Calculated properties

Ge5SiN8 (space group F-43m), -1% biaxial strain in the (001) plane
functional: DFT-PBEsol
volume per atom: 9.6 Å³ per atom

O2Zr (space group P42/nmc, No. 137), under uniaxial strain of -0.75% in the [110] direction
functional: DFT-PBE
strain energy: 0.848 meV atom⁻¹
uniaxial stress (tension positive): -2.973 GPa

AgAuO (space group P4/mmm, No. 123), at 2.5 GPa
functional: PET-OMAD-S (machine-learned potential)
volume per atom: 15.3 Å³ per atom

Ag3Cu3Pb2 (space group Pmm2, No. 25)
functional: RPBE
DOS within ~0.2 eV of E_F: 0.274 states/eV per atom

zinc-blende InP, under uniaxial strain of +1% in the [111] direction
functional: PBE+D3(BJ)
lowest zone-center optical phonon frequency (negative if imaginary): 295.8 cm^-1

6H-SZn (space group P63mc, No. 186), P63mc configuration 2 prior to optimization
functional: DFT (LDA)
volume per atom: 19.0 Å³ per atom
expt.: SZn (10-layer polytype, P63mc): volume = 19.76 Å³/atom (diffraction)

Cd5PbSe5Te (space group Cm, No. 8)
functional: DFT-PBEsol
crystal density: 5.945 g/cc
mean NN distance: 2.667 Å
lattice parameter along the a axis: 14.94 Å
unit-cell edge length b: 4.406 Å
cell length c: 12.62 Å
cell angle beta (conventional cell): 119.7 degrees

CdLi2Se4Si (space group I-4, No. 82), (001) in-plane biaxial strain of -1.2%
functional: DFT (LDA)
harmonic mean of the directional hole effective masses: 1.031 m₀

hexagonal NNi3
functional: PBE+rVV10L
volume per atom: 9.8 Å³ per atom

MgO8Rh4 (space group R3m, No. 160)
functional: DFT-PBEsol
remark: doubtful
ΔE_f: -0.95 eV/atom

Mg2Zn2Si4P3N5 (space group P1), +2% uniaxial strain along [100]
functional: DFT-PBE
lattice parameter along the a axis: 5.466 Å
unit-cell edge length b: 5.970 Å
cell length c: 6.862 Å
crystal density: 3.373 g/cc
mean NN distance: 1.950 Å
minimum distance from P to its nearest neighbors: 2.221 Å

chalcopyrite AgGaSe2 (space group I-42d, No. 122)
functional: DFT-r2SCAN
elastic constant C33: 66.78 GPa
elastic constant C44: 20.56 GPa
Poisson's ratio (Voigt–Reuss–Hill average): 0.364
longitudinal wave speed c_L in a polycrystal: 3.794 km s⁻¹
transverse acoustic velocity v_T in polycrystalline form: 1.754 km s⁻¹
Θ_D (elastic): 201.5 K
expt.: C33 = 70.7 GPa (inelastic neutron scattering), C44 = 21.2 GPa (inelastic neutron scattering), Debye temperature = 156 K (chalcopyrite)

Si4TaTi3 (space group Pmmm, No. 47)
functional: DFT-r2SCAN
DOS within ~0.2 eV of E_F: 0.560 states/eV per atom

In2N4ScY (space group P2/m, No. 10)
functional: MACE-MPA-0 (machine-learned potential)
bulk modulus: 142 GPa

GeNbSiTa (space group Pmmm, No. 47)
functional: DFT-PBE
ΔE_f: -0.20 eV/atom

Mg2Zn2S3Se (space group P3m1), on the lattice of Cd2Zn2S3Se
functional: PBEsol0
calculated minimum vertical band gap: 3.396 eV

MgO, 2D slab
functional: DFT-PBEsol
remark: doubtful: it includes the strain energy of another functional's geometry
ΔE_f: -2.30 eV/atom

CuPt-ordered AlAs2Ga
functional: DFT-r2SCAN
volume per atom: 22.9 Å³ per atom

CdMg3O8Zn4 (space group Pm, No. 6)
functional: vdW-DF2
remark: doubtful: it includes the strain energy of another functional's geometry
ΔE_f: -2.18 eV/atom

ZrPtS4 (space group C2/m), +0.75% biaxial strain in the (100) plane
functional: PBE+D3(BJ)
calculated band gap E_g: 0.37 eV

MnFe4Pt2Co3 (space group Pm)
functional: PET-OMat-S (machine-learned potential)
bulk modulus: 186 GPa

A15 AlV3, FM
functional: DFT-PBE
DOS within ~0.2 eV of E_F: 1.790 states/eV per atom
spin polarization around the Fermi energy: -0.48 %
largest single-site spin moment (m_max): 0.211 μ_B

Co4GeTi (space group P-6m2, No. 187)
functional: MACE-MPA-0 (machine-learned potential)
volume per atom: 11.9 Å³ per atom

Al2TaTi (space group Amm2, No. 38), (010) in-plane biaxial strain of +2%
functional: DFT-PBEsol
DOS within ~0.4 eV of E_F: 0.674 states/eV per atom
strain energy: 11.74 meV atom⁻¹
mean in-plane stress (negative in compression): 5.858 GPa